Simulation summary

At the r²SCAN+D3 level, orthorhombic Na2ZnSn2S6 (space group Fdd2) shows a lattice constant a of 12.988 Å, a lattice constant b of 23.441 Å and a lattice constant c of 7.227 Å. In experiments on Na2ZnSn2S6 (Fdd2), a = 12.951, b = 23.58, c = 7.285 Å (293 K, diffraction, on the paper's own axes). At the r²SCAN0 level, chloropyromorphite (Pb5(PO4)3Cl) (remark: of the electrons alone, at long wavelengths) shows a refractive index of 1.94 and a birefringence of 0.00175. As measured, it has a refractive index of 2.06 (pyromorphite, at 589 nm, single value) and a size of the birefringence of 0.01 (pyromorphite, at 589 nm, uniaxial negative).